DFT results

Compound & Symmetry & Case & experimental value & Functional & Result \\
\hline
nisbite (NiSb$_2$) & - & (010) plane strained biaxially by -1.5% & unstrained NiSb2 (Pnnm): volume 20.95 Å³/atom (diffraction) & GGA-PBE & V/N 21.1 Å³ per atom \\
RbWO3 & Pm-3m & - & - & r²SCAN & volumetric mass density 8.433 g/cm³; mean nearest-neighbour distance 2.148 Å; cell parameter a 3.968 Å; average distance from the Rb site to its 12 nearest neighbors 2.806 Å \\
Al3As2Sb & Cm & - & - & PBEsol+D3(BJ) & computed electronic band gap 0.94 eV \\
AlB$_3$P$_4$ & #44 & - & - & vdW-DF & computed electronic band gap 0.00 eV \\